DFT results

Formula & Space group & System & observed & Theory & Remark & Result \\
\hline
CsYbS2 & R-3m, No. 166 & - & - & hybrid DFT (HSE06) & 4f levels left out & calculated Eg^dir 3.752 eV \\
Ag2CdP2S6 & C2/c, No. 15 & freestanding sheet, 1 layer thick & bulk Ag2CdP2S6 (C2/c): band gap = 2.49 eV (298 K, diffuse reflectance) & HLE17 & - & calculated Eg^dir 2.848 eV \\
strontium orthovanadate(100) surface & C2, No. 5 & 13.1 Å thick & bulk Sr3V2O8 (R-3m): band gap = 3.45 eV (powder, 295 K, UV-visible diffuse reflectance) & hybrid DFT (HSE06) & - & calculated Eg^dir 4.713 eV \\
disodium diselenide & P63/mmc, No. 194 & - & - & DFT (LDA) & - & calculated Eg^dir 0.356 eV \\
Mg2GeO4 & Fddd & (001) surface, 13.5 Å film & Mg2GeO4 (spinel, Fd-3m): optical gap = 5.1 eV (film, spectroscopic ellipsometry) & hybrid DFT (HSE06) & - & calculated Eg^dir 4.683 eV \\
K5AuP2(11-20) surface & R-3m, No. 166 & 13.9 Å thick & - & HISS+SOC & - & calculated Eg^dir 0.702 eV \\
LiScAuAl & F-43m, No. 216 & - & - & DFT (r2SCAN) & - & calculated Eg^dir 1.264 eV \\
Cd2Zn3STe4 & R3m & - & - & HISS & - & calculated Eg^dir 1.369 eV; reciprocal of the direction-averaged inverse hole effective mass 0.294 m₀ \\
CdGaSbTe & R3m & (11-20) surface, 8.8 Å film & - & HSE12s & - & calculated Eg^dir 1.850 eV \\
Sn2TeS6 & P-31m, No. 162 & freestanding sheet, 1 layer thick & - & DFT (LDA) & - & calculated Eg^dir 1.752 eV \\
HgZnSSe(11-20) surface & R3m, No. 160 & 8.1 Å thick & - & hybrid DFT (HSE06) & - & calculated Eg^dir 2.092 eV \\
anatase TiO2 & I41/amd & - & smallest direct gap = 3.5 eV (anatase) & DFT (PBEsol) & - & calculated Eg^dir 2.442 eV \\